AlSbSiS (P3m1) / PET-MAD-S 1.6+D3(BJ) (machine-learned potential) / volume per atom: 25.0 A^3/atom
TiSiO4 (P63mc) / optPBE-vdW / volume per atom: 21.0 A^3/atom
LaCuS$_2$ (P3m1) / DFT (PBEsol) / volume per atom: 21.8 A^3/atom; vs lab value: LaCuS2 (P21/c): volume = 20.86 Å³/atom (diffraction)
PdNiO$_2$ (R$\bar{3}$m) / r2SCAN meta-GGA / volume per atom: 10.6 A^3/atom
Ni$_4$AlGe$_3$ (Im$\bar{3}$m) / r2SCAN meta-GGA / volume per atom: 12.2 A^3/atom
CdGaAlSTeSe$_2$ (P1) / TM / volume per atom: 26.1 A^3/atom
Li2Al2SiGe (P-4m2) / PET-OMAD-S (machine-learned potential) / volume per atom: 17.3 A^3/atom
ZrTiV2Si2 (P4mm) / r2SCAN-L / volume per atom: 15.4 A^3/atom